Calculated properties

| Compound | Space group | Case | Functional | Remark | Result | measured |
|---|---|---|---|---|---|---|
| Al2CrIr2NiTi2 | P-4m2 | - | BEEF-vdW | - | net magnetic moment μ 0.1 μ_B/atom | - |
| C4Hf5O | R-3m | - | r2SCAN meta-GGA | - | D(E) averaged from about 0.2 eV below to about 0.2 eV above EF 0.263 states/eV per atom | - |
| CuO7Y4 | C2/m | - | TM | - | D(E) averaged from about 0.4 eV below to about 0.4 eV above EF 0.066 states/eV per atom | - |
| CdNi2Sc3 | P4/mmm | - | LAK | - | D(E) averaged from about 0.2 eV below to about 0.2 eV above EF 0.694 states/eV per atom | - |
| As5B6Sb | Cm | (001) biaxial strain, ε = -2% | DFT (PBEsol) | - | cell volume per atom 14 Å³/atom | - |
| C50H48N6Se2 | P-1 | - | DFT-LDA | - | calculated direct band gap 0.961 eV | - |
| AuIr3 | I4/mmm | - | rMS-RPBEl | - | D(E) averaged from about 0.2 eV below to about 0.2 eV above EF 1.055 states/eV per atom | - |
| Pb3SSe2 | P-3m1 | (0001) biaxial strain, ε = -0.75% | DFT-LDA | without LO-TO splitting | highest Γ-point phonon frequency 206 cm⁻¹ | - |
| IrSr2 | C2/m | - | HSE06 hybrid DFT | without LO-TO splitting | highest Γ-point phonon frequency 153 cm⁻¹ | - |
| CaMgSe4Zn2 | Amm2 | - | DD-r²SCANH | - | calculated E_gap 3.3 eV | - |
| cubic GeMg2 | - | uniaxial strain ε = -1% along [001] | HSE06 hybrid DFT | - | density ρ 3.134 g/cm^3; average nearest-neighbor distance 2.753 angstrom; shortest center-to-vertex distance in the Mg coordination polyhedron 2.753 angstrom; longest center-to-vertex distance in the Mg coordination polyhedron 2.753 angstrom; average strain perpendicular to the loading direction 0.101 % | unstrained GeMg2 (CaF2 type, Fm-3m): density 3.091 g/cm³ (X-ray) |
| C2HfZr2 | Immm | - | DFT (PBEsol) | - | E_form -0.8 eV atom⁻¹ | - |
| Ag2Te2Se | C2/m | -1.5% biaxial strain in the (001) plane | r2SCAN meta-GGA | - | D(E) averaged from about 0.2 eV below to about 0.2 eV above EF 0.505 states/eV per atom; average in-plane stress (tensile positive) -0.751 GPa | - |
| CGeSi4 | P3m1 | - | BEEF-vdW | - | E_form 0.4 eV atom⁻¹ | - |
| HfPt2S3Se3 | P3m1 | - | rVV10 | - | E_form -0.7 eV atom⁻¹ | - |
| Sc2GaAl3 | R-3m | - | r2SCAN meta-GGA | - | K0 95 GPa | - |
| GeLa2Lu2OSi | Cmcm | - | r2SCAN meta-GGA | - | E_form -1.5 eV atom⁻¹ | - |
| V2Al | Fmmm | - | DFT (PBEsol) | - | E_form -0.1 eV atom⁻¹ | - |
| AgCo3Cu3 | Imm2 | - | DFT-LDA | - | calculated E_gap 0.0 eV | - |
| Al4Ga4S4SeTe3 | P3m1 | uniaxial strain ε = -4.5% along [11-20] | rev-vdW-DF2 | doubtful | electron band mass 0.49 m0 | - |
| Co2NiPd | P4/nmm | on the lattice of Co2PtPd | DFT (PBEsol) | doubtful | magnetocrystalline anisotropy energy (positive for an easy axis) -0.050 meV per atom; uniaxial magnetocrystalline anisotropy constant Ku (positive for easy axis) -0.624 MJ/m³ | - |
| AuInSTe | R3m | - | DFT (PBEsol) | - | E_form -0.2 eV atom⁻¹ | - |
| CoO | F-43m | parallel spin configuration | DFT-LDA | - | net magnetic moment μ 0.7 μ_B/atom | - |
| Ga2LaNi4Y | P-6m2 | - | DFT (PBEsol) | - | K0 95 GPa | - |
| MgBeZn2S4 | I-42m | - | r2SCAN meta-GGA | - | optical transition energy (median) 7.231 eV | - |
| CdMnPSr | P4/nmm | - | HSE06 hybrid DFT | - | cell volume per atom 25 Å³/atom | - |
| H6SnTi | Fm-3m | - | optB86b-vdW | - | cell volume per atom 14 Å³/atom | - |
| O7Ru2Y2 | Fd-3m | (001) biaxial strain, ε = -1% | r2SCAN meta-GGA | - | spin polarisation in the vicinity of the Fermi level -93.93 %; highest spin moment of any atom 1.601 Bohr magnetons; E(ε) − E(0) 2.913 meV per atom; average in-plane stress (tensile positive) -3.628 GPa | unstrained O7Ru2Y2 (cubic pyrochlore, Fd-3m): ordered moment 1.36 μB (for Ru, neutron powder diffraction) |
| fcc Cu | - | - | BEEF-vdW | - | second-order elastic constant C44 72.64 GPa; Poisson's ratio (Voigt–Reuss–Hill average) 0.331; polycrystalline longitudinal elastic wave velocity vl 4.628 km/s; polycrystalline shear wave velocity 2.327 km/s; Debye characteristic temperature from elastic data 336.8 K | C44 75.7 GPa (fcc), Poisson's ratio 0.36 (commercially pure), longitudinal speed of sound 4759 m/s (293 K), transverse speed of sound 2.27 km/s (298 K), Debye temperature 315 K (3-layer polytype, calorimetric, Debye curve fitted where Cm = half of 3R) |
| Ba2SnTe3 | P-3m1 | - | r²SCAN0 | - | calculated E_gap 2.6 eV | - |
| GeNi2Pd2Ti | P4mm | - | r2SCAN meta-GGA | - | E_form -0.4 eV atom⁻¹ | - |
| Co2Fe4MnPd | I4/mmm | - | HSE06 hybrid DFT | - | calculated E_gap 0.0 eV | - |